{"formula": "hemusite (Cu6SnMoS8)", "case": "under +5.4% shear between [110] and [001]", "xc": "SG4", "calculated minimum direct energy gap [eV]": 0.544}
{"formula": "In3AlNAs3", "sg": "P3m1, #156", "case": "+1.2% (0001) biaxial strain", "xc": "TM", "cell volume per atom [Å3/atom]": 24}
{"formula": "SeOCl2", "sg": "P21/m, #11", "case": "at 1 GPa", "xc": "BLYP+D3", "cell volume per atom [Å3/atom]": 22}
{"formula": "BaVCl6", "sg": "R-3, #148", "xc": "DFT-LDA", "largest atomic spin magnetic moment [μB]": 1.048}
{"formula": "Ca2LuPt7P3", "sg": "I-4m2, #119", "xc": "SevenNet-l3i5 (machine-learned potential)", "cell volume per atom [Å3/atom]": 18}
{"formula": "Ta3WAs4", "sg": "P-1, #2", "xc": "BLYP", "D(E) averaged from about 0.4 eV below to about 0.4 eV above EF [states/eV per atom]": 0.413}
{"formula": "HfNbSnS6", "sg": "Cm, #8", "xc": "DFT-LDA", "remark": "doubtful: it includes the strain energy of another functional's geometry", "E_f [eV/atom]": -1.2}
{"formula": "Ba2IrO4", "sg": "I4/mmm", "xc": "r2SCAN meta-GGA", "E_f [eV/atom]": -2.1}
{"formula": "CdSr2IrO5", "sg": "Immm, #71", "xc": "SevenNet-0 (machine-learned potential)", "lowest Γ-point phonon frequency excluding acoustic modes (imaginary reported as negative) [cm^-1]": -113.1}
{"formula": "Pb2Cd4Se3Te3", "sg": "Cm, #8", "xc": "GGA-PBEsol", "me* [m_0]": 0.30}
{"formula": "delafossite InAgO2", "case": "under +2.25% shear between [1-100] and [11-20]", "xc": "CHGNet 0.3.0 (machine-learned potential)", "strain energy per atom [meV atom⁻¹]": 0.753, "shear stress [GPa]": 0.712}
{"formula": "Cd5SSeTe3", "sg": "Cm, #8", "case": "+3% (001) biaxial strain", "xc": "GGA-PBEsol", "cell volume per atom [Å3/atom]": 31}
{"formula": "Pd12AuIn3", "sg": "P4/mmm, #123", "xc": "PET-OMat-S (machine-learned potential)", "E_f [eV/atom]": -0.4}
{"formula": "B5PAs2Sb2", "sg": "I-4m2, #119", "xc": "SCAN", "remark": "doubtful: it includes the strain energy of another functional's geometry", "E_f [eV/atom]": 0.1}
{"formula": "Sr2SnS3", "sg": "Immm, #71", "xc": "SevenNet-l3i5 (machine-learned potential)", "cell volume per atom [Å3/atom]": 27}
{"formula": "Ba5YO6", "sg": "C2/m, #12", "xc": "MACE-MPA-0 (machine-learned potential)", "lowest Γ-point phonon frequency excluding acoustic modes (imaginary reported as negative) [cm^-1]": 53.42}
{"formula": "BaFeRhO6", "sg": "P312", "case": "at 4.5 GPa", "xc": "GGA-PBEsol", "remark": "doubtful", "volumetric strain [%]": -4.466}
{"formula": "wurtzite-stannite Cu2HgGeS4", "sg": "Pmn21", "experiment": "a = 7.688, b = 6.556, c = 6.314 Å (X-ray powder diffraction, on the paper's own axes), density = 5.526 g/cm³ (wurtz-stannite, 300 K, X-ray)", "xc": "HSE06 hybrid DFT", "a-axis lattice constant [angstrom]": 7.732, "unit-cell edge length b [angstrom]": 6.591, "lattice parameter c [angstrom]": 6.337, "mass density [g/cc]": 5.435, "average nearest-neighbor distance ⟨dNN⟩ [angstrom]": 2.293, "shortest Ge–X distance (X in the first shell) [angstrom]": 2.232}
{"formula": "SrHfP2O8", "sg": "P-3m1", "xc": "HSE06 hybrid DFT", "me* [m_0]": 0.68}
{"formula": "MnV2O2F8", "sg": "C2/m, #12", "case": "at 1 GPa", "xc": "HSE06 hybrid DFT", "calculated band gap Eg [eV]": 2.2}
{"formula": "ScAgZnAl", "sg": "F-43m", "xc": "r2SCAN meta-GGA", "D(E) averaged from about 0.2 eV below to about 0.2 eV above EF [states/eV per atom]": 0.285, "mean magnitude of the group velocity on the Fermi surface [10⁵ m/s]": 8.417, "Voigt–Reuss–Hill shear modulus [GPa]": 38.44, "E_Hill [GPa]": 102.2, "elastic constant C11 [GPa]": 124.7, "elastic constant C12 [GPa]": 86.80}
{"formula": "Pb2SnNb3O9", "sg": "Cmmm", "xc": "r2SCAN meta-GGA", "D(E) averaged from about 0.4 eV below to about 0.4 eV above EF [states/eV per atom]": 0.365}
{"formula": "magnesium hexafluorostannate", "sg": "R-3, #148", "xc": "DFT-LDA", "remark": "doubtful: it includes the strain energy of another functional's geometry", "E_f [eV/atom]": -3.1}
{"formula": "C6H4N2O4", "sg": "P21/c, #14", "case": "at 4.5 GPa", "xc": "HSE06+D3", "calculated minimum direct energy gap [eV]": 3.152}
{"formula": "Rb2SiSb2", "sg": "Ibam, #72", "case": "+0.5% (010) biaxial strain", "xc": "MACE-MPA-0 (machine-learned potential)", "strain energy per atom [meV atom⁻¹]": 0.240, "average of the two in-plane principal stresses (tension taken as positive) [GPa]": 0.190}
{"formula": "Cd5ZnSSe5", "sg": "P3m1, #156", "case": "under biaxial strain of -3% in the (0001) plane, other dimensions fixed", "xc": "PBE0-1/3", "calculated band gap Eg [eV]": 2.8}
{"formula": "In3Al2B3P8", "sg": "P222, #16", "case": "under biaxial strain of +2% in the (010) plane, other dimensions fixed", "xc": "GGA-PBEsol", "me* [m_0]": 0.31}
{"formula": "BaLuCuFeO5", "sg": "P4mm, #99", "case": "+1.5% uniaxial strain parallel to [110]", "experiment": "unstrained BaLuCuFeO5 (P4mm): volume = 12.58 Å³/atom (diffraction)", "xc": "GGA-PBEsol", "remark": "not the ground state", "cell volume per atom [Å3/atom]": 12}
{"formula": "FeRh4In5", "sg": "P4/mmm, #123", "xc": "TM", "remark": "doubtful: it includes the strain energy of another functional's geometry", "E_f [eV/atom]": -0.4}
{"formula": "Sr2HfFeO6", "sg": "Fm-3m, #225", "xc": "r2SCAN meta-GGA", "D(E) averaged from about 0.2 eV below to about 0.2 eV above EF [states/eV per atom]": 0.394, "spin polarization near the Fermi level [%]": -100, "Voigt–Reuss–Hill shear modulus [GPa]": 106.3, "elastic constant C44 [GPa]": 92.32, "largest atomic spin magnetic moment [μB]": 1.736, "Poisson's ratio (Voigt–Reuss–Hill average)": 0.168}
{"formula": "GdCo2Ge2", "sg": "I4/mmm, #139", "xc": "HSE06 hybrid DFT", "remark": "not the ground state", "magnetic moment [μ_B/atom]": 1.4}
{"formula": "Pt5Cu", "sg": "Cmmm, #65", "xc": "SevenNet-l3i5 (machine-learned potential)", "E_f [eV/atom]": -0.1}